r²SCAN+D3(BJ) gives Sr2TiIrO6 (space group C2/m, monoclinic) an atomic volume of 11.9 Å^3/atom.
DFT-PBEsol gives KNaBeGeI6 (space group R3) an atomic volume of 39.0 Å^3/atom.
hybrid DFT (HSE06) gives YNi2B2 (space group Fddd, orthorhombic) (uniaxially strained by +1% along [001]) an atomic volume of 12.2 Å^3/atom.
DFT-PBEsol gives V5RhZn2 (space group P-4m2, tetragonal) an atomic volume of 13.0 Å^3/atom.
DFT-PBEsol predicts that Y2GaAlN4 (space group C2/m) (-0.5% uniaxial strain along [010]) has an atomic volume of 11.5 Å^3/atom.
CHGNet 0.3.0 (machine-learned potential) predicts that Ti2ZnN (space group P63/mmc) has an atomic volume of 13.2 Å^3/atom.
MACE-MPA-0 (machine-learned potential) gives Eu2MnH6 (space group P-3m1, trigonal) an atomic volume of 10.3 Å^3/atom.
DFT-PBEsol predicts that Fe2Co2Cu5Au3 (space group Cm, monoclinic) has an atomic volume of 12.8 Å^3/atom.
DFT-PBEsol predicts that Pt3IrGe4 (space group C2/m, monoclinic) has an atomic volume of 16.4 Å^3/atom.
hybrid DFT (HSE06) gives La2ScInO6 (space group C2/m, monoclinic) an atomic volume of 13.6 Å^3/atom.
MS0 predicts that Ti2V2C3 (space group R3m, rhombohedral) (P = 12 GPa) has an atomic volume of 10.1 Å^3/atom.
DFT-PBEsol predicts that HfTi2S6 (space group C2/m, monoclinic) has an atomic volume of 20.1 Å^3/atom.
When NiSi2 (Fm-3m) is measured, the volume is 13.17 Å³/atom (diffraction). SevenNet-0 (machine-learned potential) gives NiSi2 (space group Fm-3m) an atomic volume of 13.4 Å^3/atom.
DFT-PBEsol predicts that Li2OsRuF12 (space group C2) has an atomic volume of 11.9 Å^3/atom.
In the lab, TiPd3 (Pm-3m) shows a volume of 13.94 Å³/atom (diffraction). DFT-PBEsol gives TiPd3 (space group Pmmn) an atomic volume of 14.6 Å^3/atom.
DFT (r2SCAN) gives KRhGeS4 (space group Imma, orthorhombic) an atomic volume of 21.2 Å^3/atom.
Stillinger-Weber (force field) gives Zn3S2Se (space group P63mc, hexagonal) (P = 6 GPa) an atomic volume of 19.7 Å^3/atom.
DFT-PBEsol predicts that InNi4 (space group Immm, orthorhombic) (ferromagnetic (010) planes stacked antiferromagnetically) has an atomic volume of 12.1 Å^3/atom.
As measured, C22H12S4 (P-1) at ambient pressure has a volume of 10.92 Å³/atom (93 K, diffraction). r²SCAN+rVV10 gives C22H12S4 (space group P-1, triclinic) (P = 3 GPa) an atomic volume of 9.4 Å^3/atom.
CHGNet 0.3.0+D3(BJ) (machine-learned potential) predicts that CHI3 (space group P63, hexagonal) (P = 8 GPa) has an atomic volume of 22.6 Å^3/atom.
In experiments on Fe (Im-3m), the volume is 11.70 Å³/atom (8 K, diffraction). DFT (r2SCAN) gives hcp Fe (space group P63/mmc, hexagonal) an atomic volume of 9.9 Å^3/atom.
PET-OMat-S (machine-learned potential) gives Zr2AuGa3 (space group R-3m, rhombohedral) an atomic volume of 17.8 Å^3/atom.
hybrid DFT (HSE06) gives wurtzite-derived Zn2PN3 (uniaxially strained by +1.2% along [100]) an atomic volume of 10.5 Å^3/atom.
DFT-PBEsol gives Nb4CoPt3Ge4 (space group Pm, monoclinic) an atomic volume of 15.2 Å^3/atom.